crystal, symmetry, case, experiment, functional, remark, result
SiGe3H, -, "sheet, with Cl for the outermost H", -, DFT-PBEsol, -, ionization energy 5.8 eV
Ru3Cu, No. 187, "(11-20) facet, film 5.4 angstroms in thickness", -, PET-OMAD-S (machine-learned potential), -, surface energy 3.1 J/m2
InPbTe2, -, "(110) film, about 13 Å thick ({100} on the underlying cubic axes), with Ge for the outermost Pb", -, DFT-PBE, -, work function 4.4 eV
rock salt zirconium nitride, -, "(001) facet, film 9.2 angstroms in thickness", -, DFT (LDA), doubtful: it includes the strain energy of another functional's geometry, surface energy 1.9 J/m2
Ti6C5N, C2/m, "O substituting for C (site 1 of 3), 1 in 15", -, DFT-r2SCAN, -, density of states within about 0.4 eV of the Fermi level 0.226 states/eV per atom
TiMoN2, No. 156, "neutral point defect Va_N (site 1 of 4), 32 atoms per supercell", -, DFT-PBEsol, -, mean outward shift of the defect site's first shell of neighbours 0.048 Å; largest shift of a host atom 0.064 Å
MoSTe, No. 186, "freestanding sheet, thickness 1 layer", -, HSE06@PBE, -, computed band gap 1.7 eV
Nb5Sb4, No. 87, "(001) facet, film 3.6 angstroms in thickness", -, DFT-PBE, -, work function 4.2 eV
CuSn4, No. 68, -, -, DFT-PBE, -, bulk modulus 51 GPa
CoCu, No. 187, -, -, DFT-PBEsol, -, density of states within about 0.4 eV of the Fermi level 1.046 states/eV per atom; spin polarisation near the Fermi level -62.63 %; largest spin moment on one atom 1.481 μB
barium disilicide (BaSi2), No. 191, -, BaSi2 (Pnma): formation enthalpy = -36.6 kcal/mol (298 K), DFT (LDA), -, formation energy -0.4 eV/atom
CaGa2, No. 194, "(11-20) facet, film 4.5 angstroms in thickness", -, DFT-PBE, doubtful, density of states within about 0.2 eV of the Fermi level 0.563 states/eV per atom
Bh CoPt, P-6m2, "(11-20) surface, 9.4 Å film", -, DFT (LDA), -, density of states within about 0.2 eV of the Fermi level 1.386 states/eV per atom; spin polarisation near the Fermi level -66.30 %; largest spin moment on one atom 1.910 μB
Ti, -, "(10-10) film, about 14 Å thick, with Nb for the outermost Ti", -, DFT-PBE, -, net magnetic moment 0.0 μB/atom
TaSSe, -, "point defect P_S in a sheet, 1 out of 12", -, r2SCAN+rVV10+SOC, doubtful: it includes the strain energy of another functional's geometry, substitution energy 1.5 eV
ordered LiTa0.5Nb0.5O3, No. 146, -, -, DFT-PBEsol, -, hole mass (harmonic mean over directions) 1.671 m_e
fluorite-type SrCl2, Fm-3m, "(111) surface, 8.0 Å film", -, DFT-PBEsol, -, ionization energy 7.2 eV
ilmenite-type ZnGeO3, R-3, -, -, DFT-PBE, -, formation energy -1.5 eV/atom
hcp magnesium, No. 194, -, volume = 23.24 Å³/atom (diffraction), DFT-PBE, -, volume 23 Å³/atom
Nb4AsN3, No. 5, -, -, DFT-PBE, -, formation energy -0.7 eV/atom
tungsten disulfide (WS2), -, "neutral point defect S_W in a sheet, W-rich limit, 36-atom supercell", -, DFT-PBE, -, formation energy 7.2 eV
TaSn3Se8, No. 10, -, -, PBE+D3(BJ), -, lattice constant a 5.989 Å; lattice constant b 3.721 Å; lattice constant c 13.49 Å; density 6.457 g/cm³; mean distance to the nearest neighbour 2.661 Å; β of the conventional cell 90.57 °
Cu, Fm-3m, "Li substituting for Cu, 1 in 27", -, DFT-PBEsol, "doubtful: the k-mesh, or the interpolation on it, may be too coarse", density of states within about 0.4 eV of the Fermi level 0.300 states/eV per atom
Ta3Mo3Al2C4, No. 156, "point defect Si_Al (site 1 of 2), doped with 25% silicon", -, DFT-PBE, -, density of states within about 0.4 eV of the Fermi level 0.502 states/eV per atom
ordered Hf0.5Zr0.5O2, No. 11, "(010) facet, film 3.6 angstroms in thickness", -, HSE06@PBE, -, computed band gap 5.5 eV
ordered In0.5Al0.5N, No. 122, "(110) facet, film 9.9 angstroms in thickness", -, DFT-r2SCAN, -, ionization energy 5.4 eV
CsCl-type LiMg, -, -, -, r2SCAN+D3(BJ), doubtful: the cell and its end members may not have kept one structure, energy of mixing from Li and Mg in the Im-3m structure -69.57 meV/atom
W2TiMoO8, Cm, "N substituting for O (site 6 of 8), 4.17% N", -, rev-vdW-DF2, -, density of states within about 0.4 eV of the Fermi level 0.243 states/eV per atom
Ag3Sn, No. 187, -, -, WC+SOC, -, density of states within about 0.4 eV of the Fermi level 0.281 states/eV per atom
ordered Li2ZnSi0.5Ge0.5O4, No. 6, -, -, vdW-DF, -, volume 11 Å³/atom
cubic cadmium sulfide, No. 216, "(110) facet, film 4.2 angstroms in thickness", CdS (P63mc): electron affinity = 4.5 eV (approximate value), DFT-PBE, -, electron affinity 3.9 eV
Ta5NbN6, No. 8, "neutral point defect N_i, 24 atoms per supercell", -, DFT (LDA), -, density of states within about 0.4 eV of the Fermi level 0.101 states/eV per atom